Simulation summary

With r2SCAN+U, we obtain for Ca2CoTaO6 (calcium cobalt tantalum oxide) in #11 a largest atomic moment of 2.98 μB, a magnetisation of 0.00 T and a lead of parallel spins over the best other order of -143 meV per magnetic atom.

With DFT-r2SCAN, we obtain for Tm4NiAl in F-43m a volume of 23.5 Å³/atom.

Calculations on the (100) surface of Hf2Co21B6 in Fm-3m with DFT-r2SCAN yield a surface energy of 2.72 J/m2.

Calculations on Cu3V4O12 (copper vanadium oxide) in #204 with DFT-r2SCAN yield a shear modulus of 127 GPa and a Young's modulus of 325 GPa.

With DFT-r2SCAN, we obtain for the V-Cr compound V5Cr in #65 a largest atomic moment of 1.15 μB, a magnetisation of 0.18 T, a size of the spin polarisation at Fermi level of 3 % and a lead of parallel spins over the best other order of -14 meV per magnetic atom.

With DFT-r2SCAN, we obtain for the (101) surface plane of Mn-Co-Ga compound MnCo2Ga4 in #123 a work function of 4.28 eV.

With DFT-r2SCAN, we obtain for BaYSi4N7 in P63mc a lattice thermal conductivity in its best direction at 300 K by the Boltzmann equation in r2SCAN of 11.58 W/(m K).

With linear response in r2SCAN, we obtain for the Zr-Tc-Ru compound Zr2TcRu in #225 an electron-phonon coupling λ of 0.16.

Calculations on NaBiTe2 (sodium bismuth telluride) in #166 with r2SCAN+rVV10 yield a lattice thermal conductivity along a at 300 K by the Boltzmann equation in r2SCAN of 1.62 W/(m K), a lattice thermal conductivity along b at 300 K by the Boltzmann equation in r2SCAN of 1.62 W/(m K), a lattice thermal conductivity along c at 300 K by the Boltzmann equation in r2SCAN of 0.95 W/(m K), a free path beyond which half of the heat is carried at 300 K by the Boltzmann equation in r2SCAN of 9.0 nm, a mean lattice thermal conductivity with one isotope of each element at 300 K by the Boltzmann equation in r2SCAN of 1.40 W/(m K) and a share of the heat-carrying phonons' scattering that is by four-phonon collisions at 300 K by the Boltzmann equation in r2SCAN of 14.0 %. In the lab, NaBiTe2 (alloy, Fm-3m) shows a thermal conductivity of 0.64 W/(m K) (300 K).

Calculations on the (331) surface plane of Ta-V compound TaV3 in #225 with DFT-PBEsol yield a work function of 4.23 eV.

Calculations on the Ti-Nb-Mo compound TiNb4Mo3 in #123 with DFT-r2SCAN yield a density of 8.74 g/cm³, an energy above competing phases of 24 meV/atom, a cohesive energy of 6.00 eV/atom and a states at Fermi level of 1.03 per eV per atom.

With DFT-r2SCAN, we obtain for olivine Mg2SiO4 a lattice thermal conductivity in its best direction at 300 K by the Boltzmann equation in r2SCAN of 13.97 W/(m K) and a rise in the lattice thermal conductivity in r2SCAN at 300 K with one isotope of each element of 1.92 %.

With linear response in r2SCAN, we obtain for Al5Si (aluminum silicide) in #65 an electron-phonon coupling λ of 0.63.

Calculations on Pd4Cu in I4/mmm with DFT-r2SCAN yield an energy of formation of -0.04 eV/atom.

With r2SCAN+rVV10, we obtain for Y3Te2Se2 in #12 a bulk modulus of 50 GPa.

With DFT-r2SCAN, we obtain for CdInSbTe in #31 a shear modulus of 18 GPa and a Young's modulus of 47 GPa.